Computed values

1. Sr2TiGeO6 in Fm-3m: r2SCAN meta-GGA volume 11.4 Å^3/atom
2. InPt<sub>2</sub>Ti in Fm-3m, No. 225, on the lattice of TiNi2In: DFT-LDA (remark: without LO-TO splitting) highest Γ-point phonon frequency 272 1/cm
3. Al<sub>3</sub>Sc<sub>2</sub>Zn in R-3m, No. 166, +0.75% biaxial strain in the (0001) plane: r2SCAN meta-GGA lowest ω<sub>opt</sub>(Γ) (< 0 if imaginary) 122.2 1/cm
4. Ba3Ca2Bi2O2 in P-4m2: r2SCAN meta-GGA calculated band gap E<sub>g</sub> 0.71 eV
5. AsC<sub>2</sub>GaTi<sub>4</sub> in P-6m2, No. 187: PET-OMAD-S (machine-learned potential) lowest ω<sub>opt</sub>(Γ) (< 0 if imaginary) 98.45 1/cm
6. AgAl<sub>3</sub>Cu<sub>2</sub>ScZr<sub>2</sub> in Amm2, No. 38: AM05 formation energy -0.38 eV/atom
7. KSSeY in R3m, No. 160: PET-OMat-S (machine-learned potential) elastic stiffness coefficient c<sub>44</sub> 23.56 GPa, ν<sub>H</sub> 0.235, longitudinal wave speed c<sub>L</sub> in a polycrystal 4.536 km/s, transverse sound velocity v<sub>t</sub> of the polycrystalline aggregate 2.668 km/s, Debye temperature from elastic wave velocities 290.6 K
8. Al<sub>2</sub>NiPt in P4/mmm, No. 123: GGA-PBEsol density of states within about 0.2 eV of the Fermi energy 0.410 states/eV per atom, mean Fermi velocity ⟨v<sub>F</sub>⟩ 6.767 10⁵ m/s
9. CdGeAsSb in Cc: GGA-PBEsol lattice parameter a 8.705 Å, length of lattice vector b 8.703 Å, c-axis length 7.244 Å, volumetric mass density 5.693 g/cm³, mean nearest-neighbour distance 2.546 Å, conventional-cell β 125.8 degrees
10. Sr4Sc4In3Ga in I4mm, +2% uniaxial strain along [110]: PET-OMat-S (machine-learned potential) (remark: without LO-TO splitting) highest Γ-point phonon frequency 210 1/cm
11. Pd2PtCu in P4/mmm: PBEsol+SOC (remark: without LO-TO splitting) highest Γ-point phonon frequency 237 1/cm
12. alpha-germanium monotelluride in R3m, No. 160, +1% uniaxial strain along [11-20]: GGA-PBEsol volume 26.3 Å^3/atom [experiment: unstrained GeTe (Fm-3m): volume 27.27 Å³/atom (diffraction)]
13. CdMn<sub>2</sub>O<sub>4</sub>Zn in I-42m, No. 121, on the lattice of Mg2CdZnO4: TASK density of states within about 0.2 eV of the Fermi energy 0.048 states/eV per atom, electron spin polarization in an energy window around E<sub>F</sub> 100 %, maximum spin magnetic moment on a single atom 4.521 μ_B
14. Cu<sub>2</sub>O<sub>2</sub>Sr in I4<sub>1</sub>/amd, No. 141, +2% uniaxial strain along [001]: rigid-ion Morse (force field) (remark: doubtful: it relaxed to a cell whose proportions differ from the given one's by over 8%) volume 13.7 Å^3/atom
15. FH<sub>4</sub>N in P-43m, No. 215: DFT-LDA calculated band gap E<sub>g</sub> 7.22 eV
16. BaN<sub>2</sub>Se<sub>2</sub>Sr<sub>4</sub> in C2/m, No. 12, on the lattice of BaSr4N2S2: r2SCAN meta-GGA (remark: doubtful) average high-frequency dielectric constant 5.636, zero-frequency electronic refractive index (directional average) 2.374
17. S<sub>6</sub>Se<sub>2</sub>SnW<sub>3</sub> in P3m1, No. 156: SOGGA density of states within about 0.4 eV of the Fermi energy 0.079 states/eV per atom
18. Zr2As2TeSe in Imm2: MACE-MPA-0 (machine-learned potential) volume 22.2 Å^3/atom
19. In<sub>5</sub>N<sub>4</sub>P in R3m, No. 160, -2.25% uniaxial strain along [0001], other dimensions held: PET-OMat-S (machine-learned potential) energy difference ΔE with respect to the unstrained lattice 5.642 meV atom⁻¹, uniaxial stress (tension positive) -4.529 GPa
20. CaAuB in P-6m2, on the lattice of CaIrB: r²SCAN+rVV10 density of states within about 0.2 eV of the Fermi energy 0.548 states/eV per atom
21. AgCuSe<sub>4</sub>SiZn in I-4, No. 82: PET-OMat-S (machine-learned potential) G<sub>VRH</sub> 21.66 GPa, polycrystalline Young's modulus (Hill) 57.62 GPa, elastic stiffness coefficient c<sub>11</sub> 75.27 GPa, elastic stiffness coefficient c<sub>12</sub> 44.02 GPa, elastic stiffness coefficient c<sub>13</sub> 48.50 GPa, elastic stiffness coefficient c<sub>33</sub> 76.07 GPa
22. AgSn<sub>2</sub>Te<sub>3</sub> in Immm, No. 71, +3% uniaxial strain along [010]: DFT-LDA lowest ω<sub>opt</sub>(Γ) (< 0 if imaginary) -35.65 1/cm
23. CaPN in P21/m: HSE06 hybrid DFT volume 16.6 Å^3/atom
24. InAl6P7 in Imm2: MACE-MPA-0 (machine-learned potential) formation energy -0.57 eV/atom